Calculated properties

compound; space group; system; measured; method; remark; result
antiperovskite SnCa3O; Pm-3m; -4.5% strain applied along the [111] axis; -; GAM; -; calculated E_gap 0.0 eV
Mg2RaTeS2; Immm; at the lattice parameters of RaMg2SeS2; -; PBEsol; -; frequency of the lowest Γ-point optical mode (negative values denote imaginary frequencies) 34.61 cm-1
SnSi4C; Imm2; at 8 GPa; -; r2SCAN; without LO-TO splitting; highest phonon wavenumber at q = 0 (without LO–TO splitting) 602 cm-1
FeF4; Cmmm; -0.75% strain applied along the [100] axis; -; r²SCAN+rVV10; "not the ground state; doubtful: two programs disagree under rVV10"; "lattice constant a 5.840 Å; b-axis lattice constant 6.882 Å; average Poisson strain 2.074 %"
MgCdZn2Te4; P-4m2; -; -; mBJ; -; harmonic mean of the directional hole effective masses 0.399 mₑ
BiPtBaO6; P312; -; -; HSE06; "doubtful: the run may have ended in a false, metastable or unconverged electronic or spin state; without LO-TO splitting"; highest phonon wavenumber at q = 0 (without LO–TO splitting) 712 cm-1
Sn2Co2Ba; I4/mmm; at the lattice parameters of BaIr2Sn2; -; r2SCAN; -; frequency of the lowest Γ-point optical mode (negative values denote imaginary frequencies) -59.89 cm-1
delafossite InAgO2; -; -; volume 14.63 Å³/atom (diffraction); r²SCAN-L; -; volume per atom 15 A^3/atom
In2Te5; I4/m; -4.5% biaxial strain in (001), no Poisson relaxation; -; HSE12s; -; calculated E_gap 1.2 eV
Ga3AgSc2; P3m1; at the lattice parameters of Sc2CuGa3; -; LDA; -; electronic density of states near the Fermi level (within about 0.2 eV) 0.288 states/eV per atom
Ga3YN4; R3m; -; -; PBEsol; -; calculated E_gap 1.4 eV
BiIn4; P-3m1; +0.8% strain applied along the [1-100] axis; -; r2SCAN; -; volume per atom 28 A^3/atom
Ni2FeMgC; P4/mmm; -1.5% strain applied along the [100] axis; -; PBEsol; without LO-TO splitting; highest phonon wavenumber at q = 0 (without LO–TO splitting) 658 cm-1
Mg2SnSiAs4; I-4; -; -; PBEsol; -; frequency of the lowest Γ-point optical mode (negative values denote imaginary frequencies) 62.92 cm-1
BSe; R-3m; -; -; rVV10; -; calculated E_gap 1.7 eV
AlAuS2; P42/m; -; -; rev-vdW-DF2; -; electron band mass 0.53 mₑ
Mg4Na2Cs2Sb3As; I4mm; -; -; optPBE-vdW; -; formation enthalpy -0.6 eV per atom
Ta2BiInO8; P-1; +1.6% biaxial strain in (001), no Poisson relaxation; -; HSE06; -; "mean nearest-neighbour (NN) spacing 1.988 Å; distance from bismuth to the closest atom in its first coordination shell 2.207 Å; distance from Bi to its farthest first-shell neighbor 2.996 Å"
In3P2N; P3m1; -; -; PET-OMAD-S (machine-learned potential); -; formation enthalpy 0.0 eV per atom
CdO; I4/m; -; CdO (rocksalt, Fm-3m): highest zone-centre phonon 262 cm⁻¹ (infrared measurements); CAM-B3LYP; without LO-TO splitting; highest phonon wavenumber at q = 0 (without LO–TO splitting) 580 cm-1
Mg3Te2S; Cc; -; -; PBEsol; -; "mean electronic dielectric constant ε∞ 5.304; static refractive index n(0) averaged over directions 2.303"
SnGdN; P4/nmm; -; -; mBEEF; -; net magnetization 2.2 μ_B/atom
In3MgBa; I-4m2; (001) plane strained biaxially by +0.5%; -; PBEsol; -; volume per atom 29 A^3/atom
HgCs2IBr3; Immm; -; -; PBEsol; -; "mean electronic dielectric constant ε∞ 4.274; static refractive index n(0) averaged over directions 2.067"